Simulation summary

When InCo3BiS2 (R-3m) (-3% biaxial strain in the (0001) plane) is calculated with PBE, the net magnetization is 0.13 μB per atom.

When chalcopyrite CuInSe2 (+2% axial strain in the [001] direction) is calculated with PBE+D3(BJ), the elastic strain energy is 1.021 meV per atom and the uniaxial stress (tension positive) is 0.712 GPa.

We ran MACE-MPA-0 (machine-learned potential) on ordered InTe0.5S0.5 (R-3m, no. 166) and found that its volume is 27.1 Å³ per atom.

When rubidium gallium vanadium fluoride (Rb4GaVF12) (P-3m1, no. 164) is calculated with PET-MAD-S 1.6 (machine-learned potential), the polycrystalline shear modulus in the Voigt-Reuss-Hill approximation is 11.83 GPa, the E_VRH is 29.96 GPa, the elastic stiffness coefficient c11 is 51.22 GPa, the elastic stiffness coefficient c12 is 17.85 GPa, the elastic stiffness coefficient c13 is 10.34 GPa and the elastic stiffness coefficient c33 is 25.96 GPa.

We ran PBE on ordered Al0.5In0.5N (R-3m, no. 166) (+1.5% axial strain in the [0001] direction) and found that its elastic strain energy is 3.125 meV per atom and its uniaxial stress (tension positive) is 6.161 GPa.

We ran SCAN on the Mg-Au compound MgAu3 (Pm-3m, no. 221) and found that its formation energy from the elements is -0.48 eV/atom.

We ran TPSS on In2NP (P-3m1, no. 164) and found that its calculated bandgap is 0.00 eV.

When BaAs2V2O8 (R-3, no. 148) is calculated with PBE+U, the formation energy from the elements is -2.25 eV/atom.

We ran PBE on the W-Al compound WAl (P-6m2, no. 187) (lattice parameters set to TiAl values) and found that its minimum optical phonon frequency ω_min at the Γ point (imaginary modes negative) is 152.3 cm-1.

We ran rSCAN on a 2D sheet of ordered GeTe0.5Se0.5 (uniaxially strained by -1% along a shortest lattice vector) (remark: doubtful) and found that its ionization potential is 4.46 eV.

We ran PBE on B2 AlCo (Pm-3m, no. 221) and found that its volume is 11.7 Å³ per atom.

When InPO4 (P3121, no. 152) is calculated with SevenNet-0 (machine-learned potential) (remark: without LO-TO splitting), the top zone-centre optical mode is 1071 cm-1.

When ordered ZnS0.75Te0.25 (Cm, no. 8) (at 8 gigapascals) is calculated with GLLB-SC, the electron effective mass m* is 0.21 m_0.

When barium magnesium sulfide (BaMgS2) (R-3m, no. 166) is calculated with PBE (remark: doubtful; without LO-TO splitting), the top zone-centre optical mode is 311 cm-1.

In experiments on Si0.5Ge0.5 (diamond-type random alloy, Fd-3m), the highest zone-centre phonon is 490 cm⁻¹ (film, 300 K, Raman scattering). We ran PBEsol on ordered Si0.5Ge0.5 (R-3m, no. 166) (biaxially strained by +0.5% in the (0001) plane) (remark: without LO-TO splitting) and found that its top zone-centre optical mode is 467 cm-1.

We ran r²SCAN+rVV10 on 1T-TiS2 (P-3m1, no. 164) (biaxially strained by +2% in the (0001) plane) and found that its out-of-plane strain normal to (0001) is -0.974 %.

When Ga6P5As (Cm, no. 8) is calculated with PET-OMAD-S (machine-learned potential), the θD from elastic constants is 383.2 K.

When ordered Na0.5K0.5HO (Pm, no. 6) is calculated with PBEsol, the density ρ is 2.022 g/cm3, the average nearest-neighbor distance is 1.461 Å, the unit-cell parameter a is 3.875 Å, the unit cell dimension b is 3.832 Å, the cell parameter along the c axis is 5.530 Å and the angle β between the conventional lattice vectors a and c is 106.0 °.

When tetragonal rutile SnO2 (biaxially strained by +1% in the (001) plane) is calculated with PBE+D3, the elastic strain energy is 1.964 meV per atom and the direction-averaged in-plane stress σip (positive for tension) is 2.457 GPa.

We ran PBEsol on the Re-Fe-Pt compound ReFePt2 (Pmmm, no. 47) (lattice parameters set to MnFePt2 values) and found that its net magnetization is 0.00 μB per atom.

When B5AlSb6 (P3m1, no. 156) is calculated with PBEsol, the volume is 19.4 Å³ per atom.

We ran MACE-MPA-0 (machine-learned potential) on lead zirconium titanium oxide (Pb3ZrTi2O9) (Cmm2, no. 35) and found that its bulk modulus is 68 GPa.

When iridium platinum silicide (IrPtSi4) (R-3m, no. 166) (at 2 gigapascals) is calculated with r2SCAN, the volume is 15.4 Å³ per atom.

When magnesium aluminum zirconium oxide (MgAl2ZrO6) (P4/mmm, no. 123) is calculated with PBEsol, the volume is 9.5 Å³ per atom.

We ran LDA on AlSb2PTe5 (P3m1) (remark: doubtful) and found that its average DOS within approximately ±0.2 eV of the Fermi level is 0.237 states/eV per atom.

We ran PBEsol on magnesium hydride (MgH2) (P42/mnm, no. 136) (at 16 gigapascals) (remark: without LO-TO splitting) and found that its top zone-centre optical mode is 1797 cm-1.

We ran MACE-MPA-0+D3(BJ) (machine-learned potential) on wurtzite GaSb (P63mc) (-1% uniaxial strain along [0001]) and found that its minimum optical phonon frequency ω_min at the Γ point (imaginary modes negative) is 44.55 cm-1.

When potassium bismuth niobium oxide (KBiNb2O6) (Fm-3m, no. 225) is calculated with MACE-MPA-0 (machine-learned potential), the bulk modulus is 157 GPa.

We ran r2SCAN on yttrium niobium oxide (YNbO4) (P21/c, no. 14) and found that its formation energy from the elements is -3.41 eV/atom.

Measurements on ZnIn2Se4 (I-4) find a volume of 26.60 Å³/atom (diffraction). When ZnIn2Se4 (Fmm2) is calculated with SevenNet-0+D3(BJ) (machine-learned potential), the volume is 26.9 Å³ per atom.

When B5N4P (R3m) (-3% biaxial strain in the (0001) plane) is calculated with GFN1-xTB (tight binding), the calculated bandgap is 0.00 eV.

When iron niobium sulfide (FeNbS4) (P-6m2, no. 187) (FM ordering) is calculated with PBE+D3(BJ), the average DOS within approximately ±0.2 eV of the Fermi level is 0.655 states/eV per atom, the spin polarization near EF is -14.15 % and the largest single-site spin moment (m_max) is 1.565 Bohr magnetons.